Calculated properties

Within TASK, rhombohedral InGa3TiSb5 in R3m is found to have a density of states within about 0.2 eV of the Fermi level of 0.208 states/eV per atom, a spin polarisation near the Fermi level of 91.56 % and a largest spin moment on one atom of 1.089 μB. Within rMS-RPBEl, orthorhombic Mg3ZnCd in Imm2 (at a pressure of 1 GPa) is found to have a density of states within about 0.2 eV of the Fermi level of 0.307 states/eV per atom. Within r2SCAN+D4, orthorhombic Ca2AsF in Pmmn is found to have a static dielectric constant of 13.0. tetragonal MnNi2SnN in P4/mmm was studied in WC, where its net magnetic moment equals 0.48 μB per atom. Within rev-vdW-DF2, cubic AuPbBi in F-43m is found to have a lowest optical phonon at the zone centre (negative if imaginary) of 68.14 cm⁻¹. tetragonal Ag2SI4 in I4/m was studied in optB88-vdW, where its mean electron effective mass equals 0.56 electron masses. orthorhombic nitrogen in Immm was studied in PBE0, where its computed smallest direct gap equals 10.37 eV. Measurements on N2 (Pa-3) find an optical gap of 8.5 eV (film, 6 K, VUV absorption). Within DFT (PBEsol), InAl5N4As2 in R3 (+2.4% biaxial strain in the (0001) plane) is found to have a lowest optical phonon at the zone centre (negative if imaginary) of 84.16 cm⁻¹, a mean electronic relative permittivity of 7.322 and a long-wavelength refractive index (mean over directions) of 2.706. Within DFT (PBEsol), trigonal TlGaAlP3 in P3m1 is found to have an elastic constant C13 of 39.99 GPa, an elastic constant C33 of 149.1 GPa, an elastic constant C44 of 34.63 GPa, a Poisson's ratio (Hill average) of 0.273, a longitudinal speed of sound in a polycrystal of 5.090 km/s and a transverse speed of sound in a polycrystal of 2.844 km/s. Mg2PbGePAs3 in P1 was studied in r2SCAN+rVV10, where its hole mass (harmonic mean over directions) equals 0.248 m_e. rhombohedral HgBe3S3Se in R3m (uniaxial [11-20] strain of -1%) was studied in DFT (r2SCAN), where its lowest optical phonon at the zone centre (negative if imaginary) equals 35.63 cm⁻¹, its mean electronic relative permittivity equals 5.954 and its long-wavelength refractive index (mean over directions) equals 2.440. CaLa2ZrO6 in R3 was studied in DFT (PBEsol), where its mean electron effective mass equals 1.04 electron masses. Within BLYP, orthorhombic AlSc2In2N5 in Imm2 (remark: doubtful: it includes the strain energy of another functional's geometry) is found to have a formation energy of -0.91 eV per atom. Sc3In3HfSe8 in R-3m was studied in PET-OMAD-S+D3(BJ) (machine-learned potential), where its elastic constant C44 equals 32.36 GPa, its Poisson's ratio (Hill average) equals 0.209, its longitudinal speed of sound in a polycrystal equals 3.680 km/s, its transverse speed of sound in a polycrystal equals 2.232 km/s and its elastic Debye temperature equals 255.0 K. YSc2In3 in P4/mmm was studied in TM, where its density of states within about 0.2 eV of the Fermi level equals 0.586 states/eV per atom. monoclinic Ba2C2Te in C2/m was studied in DFT (r2SCAN), where its volume equals 31.4 Å³ per atom. Within DFT (r2SCAN), monoclinic Mg2ZnCdTe4 in Pm (-1.2% equibiaxial strain in (001)) is found to have a lattice constant a of 7.330 Å, a lattice constant b of 4.457 Å, a lattice constant c of 7.934 Å, a density of 4.720 g/cm³, a mean distance to the nearest neighbour of 2.719 Å and a shortest distance from Cd to its first shell of neighbours of 2.809 Å. hexagonal WCo5 in P-62m (using the CuCo5 cell parameters) was studied in DFT (PBEsol), where its density of states within about 0.2 eV of the Fermi level equals 1.058 states/eV per atom, its spin polarisation near the Fermi level equals -20.29 % and its largest spin moment on one atom equals 0.795 μB. Within PET-OMAD-S (machine-learned potential), monoclinic La2YFe3Si6 in C2/m (remark: without LO-TO splitting) is found to have a highest zone-center phonon frequency of 390 cm⁻¹. Within DFT (r2SCAN), LiBaAlSb2 in I-4m2 is found to have a density of 4.889 g/cm³, a mean distance to the nearest neighbour of 2.942 Å, a lattice constant a of 4.395 Å, a lattice constant c of 14.59 Å and a mean distance from the Al site to its 8 nearest neighbours of 2.932 Å. Within hybrid DFT (HSE06), tetragonal Ba2HfS2Se2 in I4/mmm is found to have a mean electron effective mass of 0.27 electron masses. tetragonal MgTaCu2 in P4/mmm was studied in RPA@PBEsol (remark: doubtful: it includes the strain energy of another functional's geometry), where its formation energy equals 0.03 eV per atom. Within hybrid DFT (HSE06), rhombohedral NaMgZnBO3Br2 in R3 is found to have a lowest optical phonon at the zone centre (negative if imaginary) of 37.24 cm⁻¹. LiIrS2 in R-3m was studied in WC, where its formation energy equals -0.75 eV per atom. Within DFT-LDA, trigonal ScPd2AgGa2 in P-3m1 is found to have a density of states within about 0.2 eV of the Fermi level of 0.442 states/eV per atom. Within hybrid DFT (HSE06), Na2PbCl4 in Cmmm is found to have a computed band gap of 4.64 eV. Within hybrid DFT (HSE06), triclinic Cs2Na2ZrS3Se in P1 (using the Cs2Ag2ZrS3Se cell parameters) is found to have a computed smallest direct gap of 3.823 eV. orthorhombic TaNi5 in Cmmm (-0.75% equibiaxial strain in (001)) was studied in DFT (r2SCAN), where its density of states within about 0.2 eV of the Fermi level equals 0.787 states/eV per atom, its energy relative to the unstrained cell equals 1.289 meV/atom and its mean in-plane stress, positive in tension equals -2.325 GPa. Within r2SCAN+D3(BJ), orthorhombic mercuric oxide (remark: doubtful: two programs disagree under rev-vdW-DF2) is found to have a mean lattice thermal conductivity at 300 K of 4.124 W/(m K) and a mean lattice thermal conductivity at 300 K with a single isotope of each element of 4.139 W/(m K). CaGaAlSe4 in Cmcm was studied in DFT (r2SCAN), where its static dielectric constant equals 9.8. Within DFT (PBEsol), tetragonal HfTiPdCu in P4mm (remark: without LO-TO splitting) is found to have a highest zone-center phonon frequency of 259 cm⁻¹. Within DFT (PBEsol), rhombohedral In3Al4P7 in R3m is found to have a transverse speed of sound in a polycrystal of 3.317 km/s and an elastic Debye temperature of 390.1 K.